beta1-K2UF6: theory against experiment

Lattice constant a. Calculations give 6.545 Å with GGA-PBEsol. Experiment gives 6.553 Å (diffraction) and 6.54 Å (β1).

Volume. Calculations give 16.07 Å³/atom with SevenNet-0 (machine-learned potential), 14.97 Å³/atom with r2SCAN+rVV10, 15.5 Å³/atom with HISS, 15.32 Å³/atom with r2SCAN+U, 16.06 Å³/atom with PET-OMat-S (machine-learned potential), 15.63 Å³/atom with HSE, 15.75 Å³/atom with TPSSh, 16.48 Å³/atom with BEEF-vdW, 14.32 Å³/atom with LDA+U, 15.18 Å³/atom with GGA-PBEsol and 15.29 Å³/atom with r²SCAN. Measurements give 15.49 Å³/atom (diffraction).

Density. Calculations give 5.19 g/cm³ with r²SCAN, 5.3 g/cm³ with r2SCAN+rVV10, 5.228 g/cm³ with GGA-PBEsol and 5.18 g/cm³ with r2SCAN+U. In the lab it is 5.1 g/cm³ (β1, hexagonal, X-ray diffraction) and 5.123 g/cm³ (β1, single crystal, calculated from X-ray cell, X-ray diffraction).